Calculated properties

crystal, space group, theory, heat of formation [eV atom⁻¹], lab value
Ag₂CuFeO₄ (silver copper iron oxide), C2/m, r2SCAN+U, -0.8, -
InGeSe₃, P-31m, r2SCAN, -0.5, -
Ba2CuGeSi2, Imm2, r2SCAN+rVV10, -0.5, -
HgMn₂Te₄ (mercury manganese telluride), Fd-3m, r2SCAN, -0.4, -
Mn₃Sn₂Ge (manganese tin germanide), P6/mmm, r2SCAN, 0.0, -
Na2CuAs, Cmcm, r2SCAN, -0.5, -
BaGaBi₂ intermetallic, C2/c, r2SCAN+rVV10, -0.6, -
PdTeI₂, P-1, r2SCAN+rVV10, -0.3, -
Ca₃Ni₂O₆ (calcium nickel oxide), I4/mmm, r2SCAN, -2.2, -
V₃Fe₃C (vanadium iron carbide), Fd-3m, r2SCAN, -0.2, -
GeAsS, P-1, r2SCAN+rVV10, -0.2, -
orthorhombic palladium diselenide, -, r2SCAN+rVV10, -0.3, -
Zr₅Sb₃N, P6₃/mcm, r2SCAN, -1.0, -
KGe2N3, Cmc21, r2SCAN+rVV10, -0.3, -
Cu3TeSe4, Cmmm, r2SCAN+rVV10, 0.0, -
Sm₃MnGaS₇ (samarium manganese gallium sulfide), P6₃, r2SCAN, -1.9, -
GdZnGe (gadolinium zinc germanide), P6₃/mmc, r2SCAN, -0.7, -
La2Zn2O5, Pnma, r2SCAN, -2.7, -
TlLuS₂ (thallium lutetium sulfide), R-3m, r2SCAN+rVV10, -1.7, -
Y5Si3H, P63/mcm, r2SCAN, -0.8, -
CdAg₂SiTeS₃, Cm, B3LYP, -0.5, -
Co4ZnSi3, R3, r2SCAN, -0.3, -
cubic CaZrF6, Fm-3m, HSEsol, -4.0, -
RhLaSbO₆, P312, r2SCAN, -2.0, -
Sc₂Mg₂Hf intermetallic, I4/mmm, r2SCAN, 0.0, -
orthorhombic zinc tin nitride, Pna2₁, HSE06, 0.0, -
Ti₄CN₃, I4/mmm, r2SCAN, -1.7, -
bismuth tungstate (Bi₂WO₆), Pca2₁, r2SCAN, -1.8, "formation enthalpy = -1441 kJ/mol, or -1.659 eV/atom (oxide-melt solution calorimetry)"
SrP₈ (strontium phosphide), P-1, r2SCAN, -0.4, -
TiMn intermetallic, Pm-3m, revTPSS, -0.3, -
Sb₂SeS₂, R-3m, HSE06+D3, -0.2, -
Zr₃InN (zirconium indium nitride), Pm-3m, r2SCAN, -1.0, -